SevenNet-l3i5 (machine-learned potential) predicts that TiNb2N3 [C2/m, no. 12] ((001) biaxial strain, ε = +1.5%) has an average volume per atom of 10.7 Å3/atom.

DFT-PBEsol predicts that Mg3ZnSe4 [Pm-3m, no. 221] has an average volume per atom of 19.8 Å3/atom.

WC gives ScInN2 [R-3m, no. 166] ((0001) biaxial strain, ε = -2.4%) an average volume per atom of 11.6 Å3/atom.

PET-OMat-S (machine-learned potential) predicts that CoNiGe [P3m1, no. 156] has an average volume per atom of 11.7 Å3/atom.

GFN1-xTB (tight binding) gives WMoS4 [P-6m2, no. 187] (+1% uniaxial strain parallel to [1-100]) (remark: doubtful: it relaxed to a cell whose proportions differ from the given one's by over 8%) an average volume per atom of 17.4 Å3/atom.

MACE-MPA-0 (machine-learned potential) predicts that TaTiGe2 [Immm, no. 71] has an average volume per atom of 16.5 Å3/atom.

MACE-MPA-0 (machine-learned potential) predicts that Mn2AuIn [P4/mmm, no. 123] ((110) biaxial strain, ε = +1%) has an average volume per atom of 17.3 Å3/atom.

Experimentally, Si (Ia-3) has a volume of 18.26 Å³/atom (diffraction). EDIP (force field) gives BC8 Si an average volume per atom of 18.7 Å3/atom.

PET-MAD-S 1.6 (machine-learned potential) gives PdAuAg2 [Pmm2, no. 25] ((001) biaxial strain, ε = -1%) an average volume per atom of 16.7 Å3/atom.

DFT-PBEsol gives CuNb [Cmcm, no. 63] an average volume per atom of 14.5 Å3/atom.

DFT (LDA) predicts that Mn3Fe3Sn2 [P-6m2, no. 187] has an average volume per atom of 12.8 Å3/atom.

DFT-r2SCAN gives HfV3C4 [C2/m, no. 12] an average volume per atom of 9.8 Å3/atom.

PET-MAD-S 1.6 (machine-learned potential) gives CsLaSi4 [Pmmm, no. 47] an average volume per atom of 28.7 Å3/atom.

In experiments on unstrained GaSe (P63/mmc), the volume is 24.24 Å³/atom (diffraction). PET-MAD-S 1.6+D3(BJ) (machine-learned potential) gives β-GaSe [P63/mmc] (-1.5% biaxial strain in the (0001) plane) an average volume per atom of 23.8 Å3/atom.

When unstrained Si3N4 (P63/m) is measured, the volume is 10.39 Å³/atom (200 K, diffraction). GFN1-xTB (tight binding) predicts that β-Si3N4 (+1.2% uniaxial strain parallel to [1-100]) has an average volume per atom of 11.4 Å3/atom.

DFT-r2SCAN gives CdZn9 [Amm2, no. 38] an average volume per atom of 15.0 Å3/atom.

PET-OMat-S (machine-learned potential) gives SnHfGe2 [P-4m2] an average volume per atom of 29.7 Å3/atom.

SevenNet-l3i5 (machine-learned potential) predicts that TiTaCSi [R3m, no. 160] has an average volume per atom of 13.4 Å3/atom.

DFT (LDA) predicts that WMoTe4 [Cm, no. 8] (at p = 4 GPa) has an average volume per atom of 22.9 Å3/atom.

DFT (LDA) predicts that Sn2SeTe [R-3m, no. 166] has an average volume per atom of 28.0 Å3/atom.

MACE-MPA-0 (machine-learned potential) gives Cr4GaAlB4 [Cmmm, no. 65] an average volume per atom of 9.5 Å3/atom.

PET-OMat-S (machine-learned potential) gives rock-salt HfC [Fm-3m, no. 225] ((001) biaxial strain, ε = -0.8%) an average volume per atom of 12.4 Å3/atom.

PET-OMAD-S (machine-learned potential) predicts that MgZnW2O8 [P2, no. 3] has an average volume per atom of 11.0 Å3/atom.

DFT-PBEsol predicts that ZnCdW2O6 [R32, no. 155] has an average volume per atom of 11.1 Å3/atom.

r²SCAN+rVV10 gives SbNiSe3 [C2/m, no. 12] (at p = 4.5 GPa) an average volume per atom of 20.8 Å3/atom.

PET-MAD-S 1.6 (machine-learned potential) predicts that Li2InPb [Fm-3m] (+1% biaxial strain in the (001) plane) has an average volume per atom of 20.9 Å3/atom.

Measurements on SiO2 (P3121) at ambient pressure find a volume of 12.58 Å³/atom (diffraction). DFT (LDA) gives alpha-quartz SiO2 [P3221] (at 1.5 GPa) an average volume per atom of 11.8 Å3/atom.

DFT-PBE gives Ge3Si7 [Cm, no. 8] (-1.2% uniaxial strain parallel to [100]) an average volume per atom of 21.3 Å3/atom.

DFT-PBE predicts that HfSnO4 [Cmmm, no. 65] ((001) biaxial strain, ε = -0.5%) has an average volume per atom of 12.6 Å3/atom.

PET-OMAD-S (machine-learned potential) gives TiSiC2 [P63mc, no. 186] ((0001) biaxial strain, ε = +3%) an average volume per atom of 11.9 Å3/atom.

MACE-MPA-0 (machine-learned potential) predicts that MnCoNi6 [C2/m, no. 12] ((001) biaxial strain, ε = +0.5%) has an average volume per atom of 11.3 Å3/atom.

PET-OMat-S (machine-learned potential) gives Ni3In2PBr [R3m] (-2% biaxial strain in the (0001) plane) an average volume per atom of 16.8 Å3/atom.